[MACE-MPA-0 (machine-learned potential)] RhCoAs (space group Pnma), +2.4% [010] uniaxial strain: energy relative to the unstrained cell = 4.239 meV/atom, uniaxial stress, positive in tension = 4.341 GPa
[HSE] Mn2Se3 (space group R-3c), on the lattice of Mn2S3: theoretical band gap = 0.00 eV
[GGA-PBEsol] orthorhombic perovskite barium metatitanate, ε_biax = +2% in the (100) plane: longest distance from O to its first shell of neighbours = 1.969 Å, strain normal to the (100) plane = -1.317 %
[PET-OMat-S (machine-learned potential)] wurtzite cadmium monoxide, +3% (11-20) biaxial strain, out-of-plane dimension fixed (remark: without LO-TO splitting): top optical phonon = 395 cm⁻¹ [lab value: unstrained CdO (rocksalt, Fm-3m): highest zone-centre phonon = 262 cm⁻¹ (infrared measurements)]
[PBE+D3(BJ)] VSnS4 (space group P2/m), -0.75% biaxial strain in the (100) plane (remark: not the ground state): density of states within about 0.4 eV of the Fermi level = 0.502 states/eV per atom, largest spin moment on one atom = 0.803 μB, energy relative to the unstrained cell = 0.935 meV/atom, mean in-plane stress, positive in tension = -1.127 GPa
[HSE] ZrVSe4 (space group Pc): largest spin moment on one atom = 1.777 μB
[GGA-PBE] stannite-type copper zinc tin sulphide, +1.5% [001] uniaxial strain: energy relative to the unstrained cell = 0.693 meV/atom, uniaxial stress, positive in tension = 0.761 GPa
[PBE+D3(BJ)] Nb2WMoSe8 (space group Imm2), -4.5% biaxial strain in the (010) plane, other dimensions held (remark: doubtful): density of states within about 0.4 eV of the Fermi level = 0.453 states/eV per atom
[GGA-PBEsol] ordered MnSe0.5Te0.5 (space group P-6m2), ε_biax = +2.4% in the (0001) plane: net moment = 0.00 μB per atom
[AM05] SrCd2P2 (space group P-3m1): volume = 23.3 Å³ per atom
[GGA-PBEsol] Ta2NbN3 (space group Imm2), uniaxial strain ∥ [010]: -2.25%, transverse dimensions constant: density of states within about 0.4 eV of the Fermi level = 0.094 states/eV per atom, energy relative to the unstrained cell = 15.17 meV/atom, uniaxial stress, positive in tension = -20.34 GPa
[GGA-PBE] ordered Mg0.5Zn0.5GeO3 (space group R3): theoretical smallest direct gap = 3.095 eV
[PBE+D3(BJ)] Pt2S3Se (space group P3m1): volume = 19.1 Å³ per atom
[GGA-PBEsol] TiSiC2 (space group R3m): volume = 11.6 Å³ per atom
[r²SCAN] IrNiSi4 (space group R-3m) (remark: doubtful: it includes the strain energy of another functional's geometry): energy of formation = -0.44 eV per atom
[PBE+U] Ag3Fe2CoO6 (space group C2/m): largest spin moment on one atom = 4.270 μB